- ordered In0.5Ga0.5S, 2D sheet, lattice parameters set to InGaSe2 values: PBE0@PBE ionization energy 6.9 eV
- LiBiHfTiO6 in F-43m: DFT (PBEsol) cell volume per atom 12 Å3/atom
- NiCuAl2 in P4mm: WC electronic density of states near the Fermi level (within about 0.2 eV) 0.311 states/eV per atom, mean magnitude of the group velocity on the Fermi surface 6.778 10⁵ m/s
- SnGe3O7 in C2: r2SCAN meta-GGA effective mass of electrons 0.87 m₀
- hexagonal sodium phosphide in P63/mmc: DFT (PBEsol) (remark: without LO-TO splitting) highest-frequency Γ mode without LO–TO splitting 237 cm-1
- FeV3O6F2 in Amm2: PBE+U cell parameter a 12.07 Å, b-axis length 6.409 Å, c 6.870 Å
- Co2Ni2Al3 in R-3m, under biaxial strain of +1.2% in the (0001) plane: MEAM (force field) energy relative to the unstrained structure 1.727 meV per atom, ⟨σ_∥⟩ (tension positive) 1.725 GPa
- AlB6N7 in Fmm2: r2SCAN+D3(BJ) effective mass of electrons 0.51 m₀
- ordered Cd0.25Zn0.75O in Pm, under biaxial strain of +3% in the (001) plane: r2SCAN meta-GGA effective mass of electrons 0.13 m₀
- In2GaAlO6 in R3: DFT (PBEsol) hole effective mass m_h* harmonically averaged over directions 1.874 m₀
- Pb5CdTe6 in C2/m: DFT (PBE) cell volume per atom 34 Å3/atom
- Ni3Sb in P63/mmc, +1.5% biaxial strain in the (0001) plane, other dimensions held: DFT (PBEsol) lowest zone-center optical phonon frequency (negative if imaginary) 94.06 cm-1
- rocksalt gallium(III) nitride in Fm-3m: PW91 computed minimum direct band gap 2.789 eV; vs expt.: GaN (wurtzite, P63mc): band gap 3.4 eV (optical)
- Zr2Nb3CN4 in Immm, under biaxial strain of -2% in the (001) plane: DFT (PBE) energy relative to the unstrained structure 14.27 meV per atom, ⟨σ_∥⟩ (tension positive) -9.719 GPa
- CsRbPt3S4 in Fmm2: MACE-MPA-0+D3(BJ) (machine-learned potential) cell volume per atom 24 Å3/atom
- ordered TiSi0.5Ge0.5 in P2/m: DFT (PBEsol) (remark: without LO-TO splitting) highest-frequency Γ mode without LO–TO splitting 353 cm-1
- ordered AlSe0.5S0.5 in P3m1, under biaxial strain of +0.8% in the (0001) plane: DFT-LDA energy relative to the unstrained structure 0.933 meV per atom, ⟨σ_∥⟩ (tension positive) 0.994 GPa
- LaRu3Pb2 in P6/mmm, under an applied pressure of 6 GPa: vdW-DF2 net magnetization 0.0 μ_B/atom
- InGaO3 in R3c, under biaxial strain of -0.8% in the (0001) plane: r2SCAN meta-GGA cell volume per atom 11 Å3/atom; vs expt.: unstrained InGaO3 (P63/mmc): volume 11.42 Å³/atom (diffraction)
- Mg5CuO6 in Cm: SevenNet-0 (machine-learned potential) incompressibility 122 GPa
- alpha-zirconium monosilicide: LDA (VWN) electronic density of states near the Fermi level (within about 0.2 eV) 0.266 states/eV per atom
- TiHfCN in Pm, +1.6% uniaxial strain along [001]: LAK electronic density of states near the Fermi level (within about 0.4 eV) 0.285 states/eV per atom
- NaCl-type cesium bromide: GW (G₀W₀@PBE) computed band gap 6.8 eV; vs expt.: CsBr (Pm-3m): band gap 7.3 eV
- Zn7SeTe6 in R-3m: DFT (PBE) ρ 6.622 g/cm³, average nearest-neighbour interatomic distance 2.835 Å, cell parameter a 4.017 Å, c 70.09 Å, mean distance between the zinc site and the 6 closest atoms 2.858 Å
- Cd2Mn2Ta2O9 in P-3c1: PBE+U cell volume per atom 13 Å3/atom
- Fe3Co2Ni in P2/m, under biaxial strain of +2% in the (100) plane, other dimensions fixed: MACE-MPA-0 (machine-learned potential) energy relative to the unstrained structure 12.75 meV per atom, ⟨σ_∥⟩ (tension positive) 8.355 GPa
- ordered MgS0.5Se0.5 in P4/mmm: DFT (PBE) hole effective mass m_h* harmonically averaged over directions 0.405 m₀
- InAl2Sb2As in P3m1: PET-OMat-S (machine-learned potential) (remark: without LO-TO splitting) highest-frequency Γ mode without LO–TO splitting 339 cm-1
- ZnMnTe2 in Pmmm, under biaxial strain of +1.5% in the (010) plane: DFT-LDA electronic density of states near the Fermi level (within about 0.4 eV) 0.415 states/eV per atom, maximum atom-resolved spin moment 3.730 μ_B, energy relative to the unstrained structure 3.386 meV per atom, ⟨σ_∥⟩ (tension positive) 1.662 GPa
- HgZnSSe in R3m: r2SCAN meta-GGA (remark: without LO-TO splitting) highest-frequency Γ mode without LO–TO splitting 271 cm-1
- MnSnSe3 in R3, magnetic moments reversed on every other (0001) plane: DFT (PBE) electronic density of states near the Fermi level (within about 0.2 eV) 0.411 states/eV per atom, spin polarization near E_F -30.34 %, maximum atom-resolved spin moment 4.043 μ_B, E − E_FM (FM-initialized reference) 47.65 meV per Mn atom
- ordered AlSe0.75S0.25, 2D sheet: DFT (PBEsol) (remark: doubtful) effective mass of electrons 0.50 m₀